[DFT (PBEsol)] ordered Mg0.5Zn0.5O (#160), under biaxial strain of -2.4% in the (0001) plane: lattice constant a = 3.157 Å, lattice constant c = 15.99 Å, density = 4.392 g/cm³, mean distance to the nearest neighbour = 1.951 Å, shortest distance from Mg to its first shell of neighbours = 1.941 Å, longest distance from Mg to its first shell of neighbours = 1.965 Å
[DFT (PBEsol)] Hf3SiO8 (#121): mean electron mass = 1.34 electron masses
[DFT (PBE)] Ca2GaSbO6 (P4/mmm): volume = 12.3 Å³ per atom
[optB88-vdW] GeSiCSn (P3m1), -3% biaxial strain in the (0001) plane, other dimensions held: density of states within about 0.2 eV of the Fermi level = 0.053 states/eV per atom, energy relative to the unstrained cell = 26.49 meV/atom, mean in-plane stress, positive in tension = -7.838 GPa
[DFT (PBEsol)] Y3GeN3O2 (#42): mean electron mass = 0.66 electron masses
[PET-MAD-S 1.6 (machine-learned potential)] orthorhombic MgGeN2: volume = 11.8 Å³ per atom
[HSE06@PBE] BaSnO2 (#99): calculated band gap = 1.32 eV
[MACE-MPA-0 (machine-learned potential)] Cu2ZnSnSe4 (#121), under biaxial strain of +1.5% in the (001) plane: energy relative to the unstrained cell = 1.958 meV/atom, mean in-plane stress, positive in tension = 0.866 GPa
[DFT (LDA)] Mg4SSeTe2 (#39): energy of formation = -1.04 eV per atom
[AM05] TaTi3Si3Ge (#25), (001) in-plane biaxial strain of +2.4%, no out-of-plane cell relaxation: density of states within about 0.2 eV of the Fermi level = 0.630 states/eV per atom
[DFT (PBE)] ordered In0.5Al1.5O3 (#8): volume = 10.9 Å³ per atom
[HSE06@PBE] MgZnAl4O8 (#216): calculated band gap = 6.38 eV
[PBE+D3(BJ)] CdSnO2 (#99): density = 6.415 g/cm³, mean distance to the nearest neighbour = 2.221 Å, lattice constant a = 3.968 Å, lattice constant c = 4.326 Å, mean distance from the Cd site to its 4 nearest neighbours = 2.243 Å
[PET-MAD-S 1.6 (machine-learned potential)] GeSb2Se4, sheet (remark: doubtful: it includes the strain energy of another functional's geometry): energy of formation = -0.20 eV per atom
[MACE-MPA-0 (machine-learned potential)] VSbO5 (#38), under +6.75% shear between [001] and [010]: energy relative to the unstrained cell = 1.854 meV/atom, shear stress = 0.795 GPa
[DFT (PBE)] SnBiSbTe4, 2D slab: calculated smallest direct gap = 0.883 eV
[DFT (r2SCAN)] YCoGe2O7 (#67): net moment = 0.00 μB per atom
[DFT (PBE)] CuPt-type CuGaS2: energy of formation = -0.40 eV per atom
[DFT (PBE)] Al3Ga3As4Bi2 (Cm): volume = 26.5 Å³ per atom
[DFT (PBEsol)] Li2TaNbO6 (#5), +2% strain applied along the [010] axis: volume = 12.1 Å³ per atom
[DFT (LDA)] hexagonal InN (remark: without LO-TO splitting): top optical phonon = 581 cm⁻¹ [experiment: InN (F-43m): highest zone-centre phonon 457 cm⁻¹ (film, Raman scattering)]
[DFT (r2SCAN)] KF (#225): calculated band gap = 6.91 eV [experiment: band gap 11.0 eV (NaCl structure, approximate value)]
[DFT (PBE)] PdNi3Ge4 (#6), -2.4% strain applied along the [100] axis: volume = 14.4 Å³ per atom
[MS2] Hf3Mo3Sn2 (#155), under biaxial strain of -2.4% in the (11-20) plane: density of states within about 0.2 eV of the Fermi level = 0.853 states/eV per atom
[revPBE] NiCu2Zn (#123), +0.8% strain applied along the [110] axis: calculated band gap = 0.00 eV
[MACE-MPA-0 (machine-learned potential)] CuCo3PtNi3 (#115): bulk modulus = 202 GPa
[DFT (PBEsol)] TaVNb2O10 (#8), at a pressure of 5 GPa: calculated smallest direct gap = 1.244 eV
[DFT (r2SCAN)] ZrS2, 2D slab, uniaxial Δa/a0 = +2%, with a the shortest lattice vector: electron affinity = 5.20 eV
[DFT (PBE)] CdHgSeTe (#160), +1% strain applied along the [0001] axis: calculated band gap = 0.00 eV
[HSE06@PBE] InGa2AlO6 (#8): calculated band gap = 3.70 eV
[PBE+D3(BJ)] WTiS2Te2 (#156): volume = 21.1 Å³ per atom
[DFT (PBE)] Ta3WC4 (C2/m), C2/m order with 46% unlike pairs: density of states within about 0.4 eV of the Fermi level = 0.296 states/eV per atom